compound; space group; system; functional; remark; result; experimental value
Sn4S3Se2Te3; No. 6; -1.2% axial strain in the [010] direction; PBE+D3(BJ); -; "density of electronic states g(E) within roughly 0.4 eV on either side of the Fermi level 0.295 states/eV per atom; total energy per atom referenced to zero strain 0.994 meV per atom; applied uniaxial stress (σ > 0 for tension) -0.775 GPa"; -
HCoSe2; No. 63; at a pressure of 2.5 GPa; r²SCAN; -; atomic volume 16.0 A^3/atom; -
CdZn2S3; No. 119; ε_biax = -1% in the (001) plane; GGA-PBE; -; "a 3.909 Å; cell length c 17.17 Å; mass density 4.296 g/cm3; mean distance to the closest neighbouring atom 2.394 Å; minimum first-shell coordination distance d_min of Zn 2.364 Å; distance from zinc to the furthest atom in its first coordination sphere 2.370 Å"; -
ZrSn2S6; -; sheet, strained +1% along both in-plane axes; GGA-PBE; -; ionization potential 6.70 eV; -
MoSeTe; -; sheet; GGA-PBE; -; electron affinity χ 3.87 eV; -
Cs6NiCdO2; No. 187; -1.5% equibiaxial strain in (10-10), other strain components zero; GGA-PBEsol; -; net magnetization 0.10 μ_B/atom; -
rutile titanium(IV) oxide; No. 136; -; GGA-PBEsol; -; harmonic average of the effective mass of holes over crystal directions 2.885 m₀; TiO2 (anatase, I41/amd): hole mass 0.8 m_e
RuCo2Si6; P-3m1; +2% biaxial strain in the (11-20) plane, other dimensions held; GGA-PBEsol; -; "mean distance to the closest neighbouring atom 2.319 Å; minimum first-shell coordination distance d_min of Ru 2.457 Å; distance from ruthenium to the furthest atom in its first coordination sphere 2.560 Å"; -
SnSSe; -; sheet, strained +0.8% along both in-plane axes; r²SCAN+rVV10; doubtful; electron affinity χ 5.38 eV; -
W2O3Te3; Cmm2; -; PET-MAD-S 1.6 (machine-learned potential); doubtful: it relaxed to a cell whose proportions differ from the given one's by over 8%; lowest ω_opt(Γ) (< 0 if imaginary) 26.40 cm^-1; -
Mg2GeSiN4; Pc; -; SevenNet-0 (machine-learned potential); -; lowest ω_opt(Γ) (< 0 if imaginary) 164.7 cm^-1; -
VHf2NbC4; No. 47; -3% equibiaxial strain in (001), other strain components zero; TPSS; -; theoretical band gap 0.00 eV; -
Na2MgSn; No. 194; -; BLYP; -; theoretical band gap 0.00 eV; -
IrMn; No. 123; -; GGA-PBE; not the ground state; "a 2.659 Å; cell length c 3.659 Å; mass density 15.86 g/cm3; mean distance to the closest neighbouring atom 2.624 Å"; a = 2.726, c = 3.643 Å (diffraction)
KNaTa2S6; No. 123; at a pressure of 8 GPa; GGA-PBE; -; theoretical band gap 0.00 eV; -
W2MoSi6; No. 21; ε_biax = +2.4% in the (100) plane; HSE; -; theoretical band gap 0.35 eV; -